{"compound": "ZnGa2SiO6", "space_group": "P-3m1, trigonal", "method": "HISS", "calculated bandgap [eV]": 3.5}
{"compound": "ZrPtSSe3", "space_group": "Pm, monoclinic", "method": "GFN1-xTB (tight binding)", "remark": "doubtful: it relaxed to a cell whose proportions differ from the given one's by over 8%", "calculated bandgap [eV]": 0.3}
{"compound": "PbHOBr", "space_group": "P63mc, hexagonal", "method": "HSE06", "calculated bandgap [eV]": 3.9}
{"compound": "IrPt7", "space_group": "Fm-3m, cubic", "method": "HSE03", "calculated bandgap [eV]": 0.0}
{"compound": "FePt2Pd", "space_group": "P4/mmm, tetragonal", "method": "r²SCAN+SOC", "remark": "not the ground state", "calculated bandgap [eV]": 0.0}
{"compound": "SrPt2Zn3", "space_group": "P6/mmm", "method": "rev-vdW-DF2", "calculated bandgap [eV]": 0.0}
{"compound": "BaZnCu", "space_group": "P-6m2, hexagonal", "method": "r²SCAN+D3(BJ)-ATM", "calculated bandgap [eV]": 0.0}
{"compound": "potassium selenide (K2Se)", "space_group": "Fdd2, orthorhombic", "method": "EV93", "calculated bandgap [eV]": 2.6}
{"compound": "Co3Si", "space_group": "P63/mmc, hexagonal", "system": "ε_biax = +3% in the (10-10) plane", "method": "r2SCAN", "calculated bandgap [eV]": 0.0, "observed": "unstrained Co3Si (phase not stated): band gap 0 eV (metallic, no gap)"}
{"compound": "Y3PSe2", "space_group": "P-3m1", "system": "on the lattice of Y3PS2", "method": "PBEsol", "calculated bandgap [eV]": 0.0}
{"compound": "RbK2LaCl6", "space_group": "R3, rhombohedral", "system": "+4.5% uniaxial strain parallel to [0001]", "method": "r²SCANh", "calculated bandgap [eV]": 6.7}
{"compound": "BaSrBiTaO6", "space_group": "R3, rhombohedral", "method": "optB88-vdW", "calculated bandgap [eV]": 2.7}
{"compound": "Cd3Zn2Se3STe", "space_group": "Cm, monoclinic", "system": "+2% uniaxial strain parallel to [010]", "method": "HSE06", "calculated bandgap [eV]": 1.4}
{"compound": "cobalt disilicide (CoSi2)", "space_group": "I4/mcm, tetragonal", "system": "under 1.5 GPa", "method": "HSE06", "calculated bandgap [eV]": 0.0}
{"compound": "Ru3Zn", "space_group": "P-6m2, hexagonal", "system": "ε_biax = +2% in the (10-10) plane", "method": "HISS", "calculated bandgap [eV]": 0.0}
{"compound": "HgP2", "space_group": "Pna21, orthorhombic", "system": "-0.75% uniaxial strain parallel to [001]", "method": "HSE06", "calculated bandgap [eV]": 1.9}
{"compound": "Hg2Zn4S3Se3", "space_group": "P3m1, trigonal", "method": "HSE06", "calculated bandgap [eV]": 1.5}
{"compound": "ReMo3Se8", "space_group": "P-6m2", "method": "HSE06+D3(BJ)", "calculated bandgap [eV]": 0.0}
{"compound": "CaPbSn2Te4", "space_group": "P2/m, monoclinic", "method": "GW (G₀W₀@HSE06)", "calculated bandgap [eV]": 0.8}
{"compound": "Ni2Pt2Al", "space_group": "C2/m", "method": "SG4", "calculated bandgap [eV]": 0.0}
{"compound": "TlLiZn3O4", "space_group": "Cm, monoclinic", "system": "keeping the TlLiCd3O4 lattice", "method": "DD-r²SCANH+SOC", "remark": "doubtful: a control may not isolate what it is meant to, or may not be quite as described", "calculated bandgap [eV]": 3.7}
{"compound": "NaRbKSb", "space_group": "F-43m, cubic", "method": "PBEsol", "remark": "doubtful: the gap is so narrow that the bands may be crossed or inverted", "calculated bandgap [eV]": 0.1}
{"compound": "MgZnPb2Br8", "space_group": "C2/m, monoclinic", "system": "-1.5% uniaxial strain parallel to [010]", "method": "B1WC", "calculated bandgap [eV]": 3.5}
{"compound": "ZrIrP", "space_group": "F-43m", "method": "r2SCAN", "remark": "doubtful: two programs disagree under PBEsol", "calculated bandgap [eV]": 1.2}
{"compound": "magnesium telluride (MgTe)", "space_group": "R3m, rhombohedral", "system": "under 2 GPa", "method": "mBJ", "calculated bandgap [eV]": 3.7, "observed": "MgTe (phase not stated) at ambient pressure: band gap 3.6 eV"}
{"compound": "ZnCdSi2As4", "space_group": "I-4, tetragonal", "method": "DD-PBE0", "calculated bandgap [eV]": 1.3}
{"compound": "CdAs2", "space_group": "I4122", "system": "+1.6% uniaxial strain along [001]", "method": "TASK", "calculated bandgap [eV]": 0.8, "observed": "unstrained CdAs2 (I4122): band gap 0.99 eV (300 K, optical absorption)"}
{"compound": "ZnPbSn2Te4", "space_group": "P2/m, monoclinic", "method": "PBEsol", "calculated bandgap [eV]": 0.0}
{"compound": "CdAl4As4S", "space_group": "R3m, rhombohedral", "method": "r²SCAN0", "calculated bandgap [eV]": 3.2}
{"compound": "LiScSSe", "space_group": "P3m1", "method": "DD-RSH-CAM", "calculated bandgap [eV]": 3.1}
{"compound": "Rb2NaTeH", "space_group": "P4/mmm, tetragonal", "method": "HSE06", "calculated bandgap [eV]": 1.9}
{"compound": "Sc2S2Te", "space_group": "Immm, orthorhombic", "system": "ε_biax = +4.5% in the (100) plane", "method": "GW (G₀W₀@HSE06)", "calculated bandgap [eV]": 1.9}